Computed values

Within r²SCAN, B20 CoSi in P213 (-1.2% uniaxial strain along [110]) is found to have a cell volume per atom of 10.5 A^3/atom.

Hf2V3Pt in R-3m, rhombohedral (+0.75% uniaxial strain along [0001]) was studied in PBEsol, where its cell volume per atom equals 15.9 A^3/atom.

Within PBEsol, NiRhF6 in R-3, rhombohedral is found to have a cell volume per atom of 11.7 A^3/atom.

Within MACE-MPA-0 (machine-learned potential), Cs2PdBr4 in I4/mmm, tetragonal is found to have a cell volume per atom of 46.0 A^3/atom.

MgTi2Pt3 in P4/mmm was studied in r²SCAN, where its cell volume per atom equals 15.4 A^3/atom.

Ca2SrMg in Cmmm was studied in SG4, where its cell volume per atom equals 39.1 A^3/atom.

PtPd2Cd in P4/mmm, tetragonal was studied in PET-OMAD-S (machine-learned potential), where its cell volume per atom equals 15.5 A^3/atom.

Li2AlRhO4 in P2/m, monoclinic was studied in LDA, where its cell volume per atom equals 8.5 A^3/atom.

Nb3MoCN2 in Immm, orthorhombic was studied in r²SCAN, where its cell volume per atom equals 11.8 A^3/atom.

Within HSE06, ScFe in Pm-3m, cubic is found to have a cell volume per atom of 17.9 A^3/atom.

Within PBEsol, Ti2NiAu in P4mm, tetragonal is found to have a cell volume per atom of 14.8 A^3/atom.

BaSr2Te3 in P-3m1, trigonal was studied in PBEsol, where its cell volume per atom equals 38.0 A^3/atom.

Within r²SCAN, Sc3ZrCu2 in P4/mmm, tetragonal (+2.4% biaxial strain in the (001) plane) is found to have a cell volume per atom of 19.7 A^3/atom.

Mg4IrAuIn2 in P-6m2, hexagonal was studied in HSE06, where its cell volume per atom equals 20.0 A^3/atom.

Within MACE-MPA-0 (machine-learned potential), CaFe2O4-type SrSc2O4 is found to have a cell volume per atom of 12.8 A^3/atom.

Within PET-OMAD-S (machine-learned potential), monoclinic AlGaO3 in C2/m, monoclinic is found to have a cell volume per atom of 10.1 A^3/atom.

Y2ScInN4 in Pmm2, orthorhombic (-3.6% uniaxial strain along [001]) was studied in r²SCAN, where its cell volume per atom equals 13.1 A^3/atom.

Within optB86b-vdW, Ru2RhNi in P2/m, monoclinic is found to have a cell volume per atom of 13.0 A^3/atom.

rhombohedral BaTiO3 (at 15 GPa) was studied in LDA, where its cell volume per atom equals 11.4 A^3/atom. Measurements on BaTiO3 (R3m) at ambient pressure find a volume of 12.84 Å³/atom (diffraction).

Within rVV10, β-C2H2O4 is found to have a cell volume per atom of 9.3 A^3/atom. In the lab, it shows a volume of 9.57 Å³/atom (156 K, diffraction).

Within MACE-MPA-0 (machine-learned potential), Sc5AlSb6 in R3 is found to have a cell volume per atom of 31.6 A^3/atom.

α-cristobalite GeO2 in P41212 was studied in LDA, where its cell volume per atom equals 13.6 A^3/atom. When GeO2 (P42/mnm) is measured, the volume is 9.22 Å³/atom (diffraction).

Within HSEsol, PtAg3 in Pm-3m is found to have a cell volume per atom of 16.2 A^3/atom.

Within rev-vdW-DF2, ZrS2 in P63mc, hexagonal (-3% biaxial strain in the (0001) plane) is found to have a cell volume per atom of 21.8 A^3/atom.